Simulation summary

Ca2Sr2SiGe (P-4m2)
functional: vdW-DF-C09
formation enthalpy: -0.6 eV/atom

Na2Hg2GeSn (P-6m2)
functional: SevenNet-l3i5 (machine-learned potential)
remark: doubtful: it relaxed to a cell whose proportions differ from the given one's by over 8%; without LO-TO splitting
highest optical phonon frequency at Γ: 166 cm⁻¹

NbSBr2 (C2)
functional: r²SCAN+D3(BJ)
effective mass of electrons: 1.88 m0

HfFePd6 (P4/mmm), -2.4% biaxial strain in the (001) plane
functional: vdW-DF-cx
calculated bandgap energy: 0.0 eV

Sr3ZnS4 (P4/mmm)
functional: PBEsol
volume: 24 Å3/atom

Mg2CdS2Te (Cmc2_1)
functional: r2SCAN
effective mass of electrons: 0.23 m0

KTlAu2I4 (I222), -2.4% biaxial strain in the (010) plane
functional: HSE06
lattice constant a: 8.352 Å
unit cell dimension b: 8.830 Å
c lattice constant: 8.842 Å
density ρ: 5.832 g/cm3
mean nearest-neighbour (NN) spacing: 2.828 Å
smallest first-neighbour distance of thallium: 3.523 Å

RbTlAg2Te2 (Pmma), P2/m order with 50% unlike pairs
functional: HSE06
remark: doubtful: a label or description may not fit the structure that was computed
calculated bandgap energy: 1.2 eV

BiTe (F-43m)
functional: r2SCAN
remark: doubtful
density of states within about 0.2 eV of the Fermi energy: 0.837 states/eV per atom
⟨vF⟩: 6.236 10⁵ m/s

Pb2Cd2SnSe5 (R3m), R3m order with 25% unlike pairs
functional: PET-OMat-S (machine-learned potential)
volume: 27 Å3/atom

Ca2In (Cmcm)
functional: MACE-MPA-0 (machine-learned potential)
remark: doubtful: it relaxed to a cell whose proportions differ from the given one's by over 8%
formation enthalpy: -0.3 eV/atom

In2Al6AsPSb6 (Cm), -1.5% biaxial strain in the (001) plane
functional: PET-OMat-S (machine-learned potential)
strain-induced change in total energy: 4.588 meV/atom
average in-plane normal stress (+ tensile, − compressive): -1.674 GPa

AlB2-type CrB2
functional: LDA (VWN)
density of states within about 0.2 eV of the Fermi energy: 0.876 states/eV per atom
⟨vF⟩: 2.777 10⁵ m/s
spin polarization around the Fermi energy: 39.54 %
max. atomic spin moment ms: 0.336 Bohr magnetons
experimental value: ordered moment 0.5 μB (hexagonal C32 (AlB2-type), single crystal, for Cr, neutron scattering)

FeNi5 (P4/mmm), +3% biaxial strain in the (001) plane
functional: PBEsol+DMFT
largest screened d-shell local moment in the paramagnetic phase: 2.310 Bohr magnetons
instantaneous d-shell moment (maximum over sites): 2.644 Bohr magnetons

W2RuCo3 (R-3m)
functional: TM
calculated bandgap energy: 0.0 eV

wurtzite AlSb
functional: PBEsol
speed of sound (longitudinal, polycrystalline): 4.652 km s⁻¹
shear sound speed (polycrystalline): 2.579 km s⁻¹
Debye temperature from elastic wave velocities: 277.4 K
experimental value: AlSb (F-43m): longitudinal speed of sound 4.91 km/s, transverse speed of sound 2.84 km/s, Debye temperature 292 K